Task: estimate the r2SCAN result for Zr3In2Ga (P4/mmm) (-0.75% uniaxial strain along [100]).
Answer: D(E) averaged from about 0.2 eV below to about 0.2 eV above E$_{F}$ 0.601 states/eV per atom, ΔE vs. the undeformed cell 0.595 meV per atom and uniaxial stress (+ tensile, − compressive) -1.114 GPa

Q: What does optB88-vdW give for InCuIrTi (F$\bar{4}$3m) (+1.6% equibiaxial strain in (111))?
A: The D(E) averaged from about 0.2 eV below to about 0.2 eV above E$_{F}$ is 0.865 states/eV per atom, the mean Fermi speed is 2.832 10⁵ m/s, the ΔE vs. the undeformed cell is 5.633 meV per atom and the mean in-plane normal stress in the tension-positive convention is 3.612 GPa.

Task: estimate the r2SCAN result for Ga$_{2}$NiIr$_{2}$CrTi$_{2}$ (P$\bar{4}$m2) (remark: doubtful).
Answer: D(E) averaged from about 0.2 eV below to about 0.2 eV above E$_{F}$ 0.474 states/eV per atom, spin polarization around the Fermi energy -5.48 %, G$_{VRH}$ 60.27 GPa, Hill Young's modulus E$_{H}$ 164.1 GPa, elastic stiffness constant C$_{11}$ 328.6 GPa and elastic stiffness constant C$_{12}$ 76.75 GPa

Task: estimate the LDA (VWN) result for Hf$_{4}$BP$_{3}$ (Pm$\bar{3}$m).
Answer: D(E) averaged from about 0.2 eV below to about 0.2 eV above E$_{F}$ 0.346 states/eV per atom

Q: What does MS0 give for Hf3IrAu2Al3 (P-62m) (at 12 GPa)?
A: The D(E) averaged from about 0.2 eV below to about 0.2 eV above E$_{F}$ is 0.421 states/eV per atom.

Task: estimate the PBEsol result for Ti3VRu2Si4 (Amm2).
Answer: D(E) averaged from about 0.2 eV below to about 0.2 eV above E$_{F}$ 0.772 states/eV per atom and highest spin moment of any atom 0.001 μ_B

Q: What does PBEsol give for Au$_{3}$Cr (Pm$\bar{3}$m) (-2% equibiaxial strain in (001))?
A: The D(E) averaged from about 0.2 eV below to about 0.2 eV above E$_{F}$ is 0.437 states/eV per atom, the mean Fermi speed is 5.209 10⁵ m/s, the spin polarization around the Fermi energy is 5.81 %, the highest spin moment of any atom is 3.674 μ_B, the atomic orbital magnetic moment (most magnetic element) is -0.027 μ_B and the mean in-plane normal stress in the tension-positive convention is -2.313 GPa.

Q: What does r2SCAN give for L10 PtNi (P4/mmm) (+1.2% equibiaxial strain in (100))?
A: The D(E) averaged from about 0.2 eV below to about 0.2 eV above E$_{F}$ is 1.016 states/eV per atom, the mean Fermi speed is 4.060 10⁵ m/s, the spin polarization around the Fermi energy is -63.34 %, the highest spin moment of any atom is 0.959 μ_B, the ΔE vs. the undeformed cell is 4.342 meV per atom and the mean in-plane normal stress in the tension-positive convention is 4.432 GPa.
Experiment gives unstrained Ni0.5Pt0.5 (alloy, Fm-3m) an ordered moment of 0.28 μB (for Ni, magnetic diffuse neutron scattering).

Q: What does vdW-DF3-opt1 give for D019 Ti3Sn (P63/mmc)?
A: The D(E) averaged from about 0.2 eV below to about 0.2 eV above E$_{F}$ is 1.107 states/eV per atom.

Q: What does mBEEF give for rhodium silicide (C2/m)?
A: The D(E) averaged from about 0.2 eV below to about 0.2 eV above E$_{F}$ is 0.196 states/eV per atom and the mean Fermi speed is 4.299 10⁵ m/s.

Q: What does r2SCAN+SOC give for Ni$_{8}$MoV (P4/m) (-0.8% uniaxial deformation along [100])?
A: The D(E) averaged from about 0.2 eV below to about 0.2 eV above E$_{F}$ is 1.109 states/eV per atom.

Q: What does LDA give for Mn$_{4}$Sc$_{2}$SiGeC$_{2}$ (Amm2) (sheared by +4.5% between the [100] and [001] axes)?
A: The D(E) averaged from about 0.2 eV below to about 0.2 eV above E$_{F}$ is 0.559 states/eV per atom, the spin polarization around the Fermi energy is 0.35 % and the highest spin moment of any atom is 1.710 μ_B.

Task: estimate the MGGAC result for IrErSi$_{3}$ (I4mm) (ε = +1.6% along [001], all other strain components zero).
Answer: D(E) averaged from about 0.2 eV below to about 0.2 eV above E$_{F}$ 1.096 states/eV per atom, spin polarization around the Fermi energy -79.97 % and highest spin moment of any atom 2.623 μ_B

Q: What does WC give for simple cubic arsenic?
A: The D(E) averaged from about 0.2 eV below to about 0.2 eV above E$_{F}$ is 0.426 states/eV per atom and the mean Fermi speed is 16.32 10⁵ m/s.

Q: What does r2SCAN+D3(BJ)+SOC give for Au$_{4}$W (I4/mmm) (remark: doubtful)?
A: The D(E) averaged from about 0.2 eV below to about 0.2 eV above E$_{F}$ is 0.465 states/eV per atom.

Task: estimate the PBEsol result for Ga$_{2}$CdPtBa (I$\bar{4}$m2) (-1.5% uniaxial deformation along [110]).
Answer: D(E) averaged from about 0.2 eV below to about 0.2 eV above E$_{F}$ 0.669 states/eV per atom, ΔE vs. the undeformed cell 0.588 meV per atom and uniaxial stress (+ tensile, − compressive) -0.546 GPa